Calculated properties

RhAu2Bi4 (C2/m), Bi_{Rh} (q = 0), supercell size: 28 atoms / DFT-PBEsol / density of states within about 0.4 eV of the Fermi level: 0.476 states/eV per atom
ilmenite-type CaSnO3, K_{Ca}, sublattice concentration 1/6 / r2SCAN+D3(BJ) / computed widest gap near the Fermi level: 3.467 eV / computed gap between filled and empty levels: 0.000 eV; vs measured: undoped CaSnO3 (R-3): band gap = 4.4 eV (powder, optical absorption)
MgRhCuSn (F-43m), (110) surface, 6.7 Å film / DFT-r2SCAN / work function: 4.3 eV
GaAl2BN4 (I-4), Ge_{Ga}, sublattice concentration 1/5 / N12 (remark: doubtful: the moment doesn't fit the electron count, so bands are partly filled on this k-mesh) / computed widest gap near the Fermi level: 2.924 eV / computed gap between filled and empty levels: 0.000 eV
ScCrAs2 (R-3m) / DFT (LDA) / density of states within about 0.2 eV of the Fermi level: 0.228 states/eV per atom / mean Fermi velocity: 5.715 10⁵ m/s / spin polarisation near the Fermi level: -1.90 % / largest spin moment on one atom: 2.668 μB
ordered Mg0.5Zn0.5S (Pnma), (010)-oriented surface, film thickness 9.1 Å / DFT-PBEsol / electron affinity: 3.5 eV
AgAl5 (P-3m1) / DFT (LDA) / density of states within about 0.4 eV of the Fermi level: 0.377 states/eV per atom
ordered Hf0.5Zr0.5B2 (P6/mmm), Na_{Zr}, sublattice concentration 1/4 / DFT-HSE06 / density of states within about 0.4 eV of the Fermi level: 0.118 states/eV per atom
Zr2VN2 (C2/m), (100)-oriented surface, film thickness 9.0 Å / MS-PBEl / net magnetic moment: 0.3 μB/atom
alpha-cristobalite SiO2, (101)-oriented surface, film thickness 12.3 Å / DFT-HSE06 / electron affinity: 2.1 eV; vs measured: SiO2 (amorphous): electron affinity = 0.9 eV (298 K)
La2Rh4NiAs3 (C222), Pb_{As} (4-fold site), sublattice concentration 1/9 / rVV10 / density of states within about 0.4 eV of the Fermi level: 0.851 states/eV per atom / net spin moment of the cell: 0.006 μB / largest spin moment on one atom: 0.001 μB
B8 MgTe / MACE-MPA-0 (machine-learned potential) / elastic constant C44: 18.57 GPa / Poisson's ratio (Hill average): 0.300 / longitudinal speed of sound in a polycrystal: 4.062 km/s / transverse speed of sound in a polycrystal: 2.169 km/s / elastic Debye temperature: 241.7 K
Fe2PtNi (I4/mmm), (100)-oriented surface, film thickness 5.5 Å / r2SCAN+rVV10 / density of states within about 0.2 eV of the Fermi level: 0.907 states/eV per atom / spin polarisation near the Fermi level: -66.37 % / largest spin moment on one atom: 3.366 μB
BaSrPBr (R3m), (11-20) surface, 6.8 Å film / DFT-r2SCAN / surface energy: 0.7 J/m2
Nb2CN (Cmc2_1), (110)-oriented surface, film thickness 8.2 Å / r2SCAN+SOC / computed band gap: 0.0 eV
ordered Sn0.5Ge0.5Sb2Te4 (Pm), isolated sheet, 2 ML / r2SCAN+D3(BJ) (remark: doubtful) / work function: 5.3 eV
CrCo7 (Fm-3m), Mn_{Cr}, sublattice concentration 1/4 / DFT-PBEsol (remark: doubtful) / density of states within about 0.4 eV of the Fermi level: 1.372 states/eV per atom / spin polarisation near the Fermi level: -28.98 % / net spin moment of the cell: 34.3 μB / largest spin moment on one atom: 2.622 μB
Ag5Se (P-62m), (10-10)-oriented surface, film thickness 4.4 Å / DFT-r2SCAN / density of states within about 0.2 eV of the Fermi level: 0.401 states/eV per atom
CsMg4PAs2 (P4/mmm), P_{i} (q = 0), 32-atom supercell, elemental reference states / DFT (LDA) (remark: doubtful: it includes the strain energy of another functional's geometry) / formation energy: 1.5 eV
HfTa2SnSe8 (P2/m) / DFT-r2SCAN / density of states within about 0.4 eV of the Fermi level: 0.217 states/eV per atom
ordered Cd0.5Zn0.5Se0.5Te0.5 (I2_12_12_1), v_{Te} (q = 0) (site 1 of 2), 32-atom supercell, elemental reference states / DFT-HSE06 / formation energy: 3.1 eV
Ba2SrV2O8 (R-3m), neutral O interstitial, 26-atom cell / DFT-r2SCAN / computed widest gap near the Fermi level: 2.236 eV / computed gap between filled and empty levels: 0.875 eV
CuBiO3 (Pnma), (100) surface, 13.2 Å film / DFT-r2SCAN / density of states within about 0.2 eV of the Fermi level: 0.307 states/eV per atom
Pt3CuNiAl3 (I4mm) / DFT-r2SCAN / formation energy: -0.5 eV/atom